Simulation summary

According to DFT-r2SCAN, monoclinic In$_{4}$CdS$_{3}$ in P2/c, no. 13 (remark: doubtful: two programs disagree under PBEsol) has a lattice constant b of 8.581 Å.
At the r2SCAN+rVV10 level, monoclinic Ga$_{3}$B$_{5}$N$_{6}$Sb$_{2}$ in Pm, no. 6 (remark: doubtful: the cells may differ in a second way, such as a distortion that only some of them made, so their differences needn't come from the stated change) shows a lattice constant b of 6.183 Å.
At the HSE06+D3 level, orthorhombic SeO$_{2}$ in P2$_{1}$2$_{1}$2$_{1}$, no. 19 (remark: doubtful: two programs disagree under rev-vdW-DF2) shows a lattice constant b of 5.225 Å.
According to r2SCAN+D3(BJ), C5H12Cl2N4OZn in P-1 has a lattice constant b of 7.866 Å, a lattice constant c of 8.953 Å, a density of 1.811 g/cm³, a mean distance to the nearest neighbour of 1.247 Å, a shortest distance from Zn to its first shell of neighbours of 1.962 Å and a longest distance from Zn to its first shell of neighbours of 2.279 Å. In experiments on it, a = 7.878, b = 7.895, c = 9.16 Å (single crystal, 100 K, single-crystal X-ray diffraction, on the paper's own axes).
According to DFT-HSE06, orthorhombic Ag$_{2}$AsOF$_{5}$ in Imm2, no. 44 has a lattice constant b of 7.846 Å, a density of 4.133 g/cm³ and a mean distance to the nearest neighbour of 1.856 Å.
According to HSE06+D3, monoclinic SbNS$_{2}$F$_{6}$ in C2/m, no. 12 (at 1 GPa) (remark: doubtful: two programs disagree under rev-vdW-DF2) has a lattice constant b of 6.537 Å, a shortest distance from N to its first shell of neighbours of 1.472 Å, a longest distance from N to its first shell of neighbours of 1.472 Å and a change in volume of -6.720 %. In experiments on SbNS2F6 (C2/m), a = 9.74, b = 6.644, c = 5.334 Å (single crystal, 183.2 K, single-crystal X-ray diffraction, on the paper's own axes).
At the DFT-PBEsol level, monoclinic Ca$_{3}$Mn$_{2}$N$_{4}$ in C2/m, no. 12 (no spin) shows a lattice constant b of 3.298 Å, a density of 4.149 g/cm³ and a mean distance to the nearest neighbour of 1.990 Å.
According to DFT-r2SCAN, monoclinic NbTe$_{2}$ (-1% biaxial strain in the (100) plane) has a lattice constant b of 3.657 Å, a lattice constant c of 9.510 Å, a density of 7.054 g/cm³, a mean distance to the nearest neighbour of 2.748 Å, a shortest distance from Te to its first shell of neighbours of 2.675 Å and a longest distance from Te to its first shell of neighbours of 2.931 Å. Experiment gives NbTe2 (distorted 1T (1T') monoclinic, C2/m) a = 19.39, b = 3.642, c = 9.375 Å (300 K, X-ray diffraction, on the paper's own axes). Experiment gives unstrained NbTe2 (C2/m) a density of 7.62 g/cm³.
At the rVV10 level, triclinic C$_{14}$H$_{12}$N$_{2}$S$_{4}$ in P$\bar{1}$, no. 2 shows a lattice constant b of 8.942 Å, a lattice constant c of 9.207 Å, a density of 1.590 g/cm³, a mean distance to the nearest neighbour of 1.207 Å, a shortest distance from C to its first shell of neighbours of 1.086 Å and a longest distance from C to its first shell of neighbours of 1.481 Å.
According to DFT-PBEsol, Au2HgSiS3Se in Cm (remark: doubtful) has a lattice constant b of 7.751 Å, a lattice constant c of 6.857 Å and a mean distance from the Au site to its 4 nearest neighbours of 2.639 Å.
According to r2SCAN+D3(BJ), SO2 in P21 has a lattice constant b of 4.351 Å, a lattice constant c of 6.155 Å, a density of 2.047 g/cm³, a mean distance to the nearest neighbour of 1.438 Å and a β of the conventional cell of 101.2 °. As measured, SO2 (phase not stated) has a density of 1.928 g/cm³ (82 K).
At the r2SCAN+D3(BJ) level, monoclinic PdAu$_{2}$F$_{5}$ in C2/m, no. 12 (+2% uniaxial strain along [100]) (remark: doubtful) shows a lattice constant b of 10.23 Å, a shortest distance from Au to its first shell of neighbours of 2.090 Å and a longest distance from Au to its first shell of neighbours of 2.090 Å.
At the HSE06+D3 level, beta-acetonitrile (C$_{2}$H$_{3}$N) shows a lattice constant b of 5.199 Å, a lattice constant c of 7.739 Å, a density of 1.128 g/cm³, a mean distance to the nearest neighbour of 1.112 Å, a shortest distance from C to its first shell of neighbours of 1.090 Å and a longest distance from C to its first shell of neighbours of 1.155 Å. Experiment gives C2H3N (Cmc21) a = 6.187, b = 5.282, c = 7.887 Å (206 K, diffraction, on the paper's own axes).
At the HSE06+D3 level, monoclinic C$_{3}$H$_{3}$BrN$_{2}$O$_{3}$ in P2$_{1}$/m, no. 11 (remark: doubtful: two programs disagree under rVV10) shows a lattice constant b of 6.386 Å.
According to rev-vdW-DF2, orthorhombic SnSe in Imm2, no. 44 (remark: doubtful) has a lattice constant b of 6.043 Å.
At the r2SCAN+D3(BJ) level, monoclinic C$_{22}$H$_{14}$N$_{2}$ in P2$_{1}$/c, no. 14 (at 1.5 GPa) (remark: doubtful: two programs disagree under rVV10) shows a lattice constant b of 5.066 Å.